Computed values

rVV10 run on C14H8AuAs6O2 in P-1, at 3 GPa finished: mean atomic volume = 12.6 Å³/atom
GGA-PBEsol run on rhombohedral BiBa2SbO6, under biaxial strain of -1% in the (0001) plane finished: mean atomic volume = 15.4 Å³/atom [lab value: unstrained BiBa2SbO6 (R-3): volume 15.66 Å³/atom (diffraction)]
DFT-LDA run on Sc3GaN3As in P3m1 finished: mean atomic volume = 15.4 Å³/atom
r²SCAN run on ordered InAs0.2Sb0.8 in R-3m, at 4 GPa finished: mean atomic volume = 25.6 Å³/atom